First-principles data

Task: estimate the DFT-r2SCAN result for the (001) surface of Ti3IrO (Cmcm).
Answer: surface energy 2.33 J/m²

Task: estimate the DFT-r2SCAN result for CuZn2AlSe4 (Cm, no. 8).
Answer: net moment 0.00 μB per atom

Q: What does DFT-r2SCAN give for protactinium dioxide (Fm-3m, no. 225)?
A: The volume is 13.4 Å³ per atom.
Measurements on PaO2 (Fm-3m) find a volume of 14.00 Å³/atom (diffraction).

Task: estimate the G₀W₀@HSE06 with spin-orbit coupling result for LaAsP4 (P2_1/m, no. 11) (start: HSE06).
Answer: calculated band gap 0.78 eV

Q: What does HSE06, with r2SCAN's spin-orbit correction give for ordered Ge0.125Si0.875 (P-43m, no. 215)?
A: The calculated band gap in the cell is 0.93 eV.

Q: What does r2SCAN+U give for K2CeMnO4 (P2/m, no. 10)?
A: The energy of formation is -2.46 eV per atom.

Q: What does DFT-r2SCAN give for Mn6SiB2 (Immm, no. 71)?
A: The largest atomic moment is 2.97 μB, the magnetisation is 0.00 T, the size of the spin polarisation at Fermi level is 0.00 % and the lead of parallel spins over the best other order is -86 meV per magnetic atom.

Q: What does DFT-r2SCAN give for NaSi2O4(OH) (C2/m, no. 12)?
A: The net moment is 0.00 μB per atom.

Task: estimate the DFT-r2SCAN result for orthorhombic LaTiO3 (Pnma).
Answer: largest atomic moment 0.55 μB, magnetisation 0.00 T, size of the spin polarisation at Fermi level 0.00 % and lead of parallel spins over the best other order -14 meV per magnetic atom
In experiments on it, the ordered moment is 0.45 μB (orthorhombic, for Ti, 10 K). In experiments on LaTiO3 (phase not stated), the saturation moment per atom is 0.0014 μB (4.2 K, weak ferromagnet).

Task: estimate the DFT-r2SCAN result for Ti4CN3 (R-3m, no. 166).
Answer: bulk modulus 288 GPa

Q: What does DFT-r2SCAN give for a (310) slab of V8Co (I4/mmm, no. 139)?
A: The work function is 3.66 eV.

Task: estimate the DFT-HSE06 result for LiFeGeO4 (Imma, no. 74).
Answer: volume 10.1 Å³ per atom